Measurements on TiCaO3 (Pnma) find a shear modulus of 105.5 GPa (polycrystal, pulse-echo ultrasonics). According to PW91, cubic TiCaO3 has a polycrystalline shear modulus in the Voigt-Reuss-Hill approximation of 111.4 GPa, a VRH Young's modulus of 278.5 GPa, a c11 of 349.5 GPa, a c12 of 103.5 GPa and a c44 of 104.3 GPa.
As measured, AlP (F-43m) has a microindentation hardness of 5.5 GPa. At the PBE level, wurtzite AlP shows a c33 of 168.9 GPa, a c44 of 37.68 GPa, a ν (Hill average) of 0.266, an empirically estimated Vickers hardness of 6.900 GPa, a longitudinal acoustic velocity (polycrystalline average) of 7.883 km s⁻¹ and a v_t (polycrystal) of 4.452 km s⁻¹.
According to PBE, Zn2HfSnO6 (R3) (remark: doubtful) has a harmonic mean of the directional hole effective masses of 3.995 mₑ.
According to HSE06@PBE, ordered Ge0.25Si0.75O2 (C2, monoclinic) (uniaxial strain ε = -1.6% along [100]) has a calculated smallest valence-to-conduction band gap at the same k-point of 6.563 eV.
At the r2SCAN level, Sn2HfPb3O9 (P4/mmm, tetragonal) (P = 10 GPa) shows a calculated smallest valence-to-conduction band gap at the same k-point of 3.204 eV.
According to PBE, MgZrO3 (Pnma) (remark: doubtful: it includes the strain energy of another functional's geometry) has a formation energy per atom of -3.05 eV per atom.
According to GFN1-xTB (tight binding), Ga3PAs2 (Cm) has a volume per atom of 23.5 Å³/atom.
In experiments on MoN (B1 (rock-salt), Fm-3m), a = 4.22 Å (sputtered film, x = 1.0 in MoNx, X-ray diffraction). In experiments on MoN (phase not stated), the density is 9180 kg/m³. At the PBEsol level, B1-MoN (Fm-3m, cubic) shows a density ρ of 9.218 g cm⁻³, an average distance from each atom to its closest neighbor of 2.148 Å, a unit-cell edge length a of 4.295 Å and a ⟨d_NN⟩ (Mo site, 6-fold coordination) of 2.148 Å.
According to PBEsol, Ga2InAs3 (Imm2, orthorhombic) (P = 0.5 GPa) has a longest Ga–neighbour distance in the first coordination sphere of 2.464 Å and a ΔV/V_0 of -0.780 %.
At the revPBE level, spinel Co3S4 (uniaxial strain ε = +1.5% along [001]) shows a near-Fermi-level density of states (DOS, window half-width ≈ 0.4 eV) of 0.613 states/eV per atom.
According to SevenNet-0 (machine-learned potential), Ca2NBr (R-3m, rhombohedral) (biaxial ε_∥ = +0.75%, (0001) plane) has a volume per atom of 21.0 Å³/atom.
According to PBE+D3(BJ), PVSe4 (P-6m2, hexagonal) has a near-Fermi-level density of states (DOS, window half-width ≈ 0.2 eV) of 0.321 states/eV per atom, an electron spin polarization in an energy window around E_F of -9.18 % and a max. atomic spin moment m_s of 0.885 μB.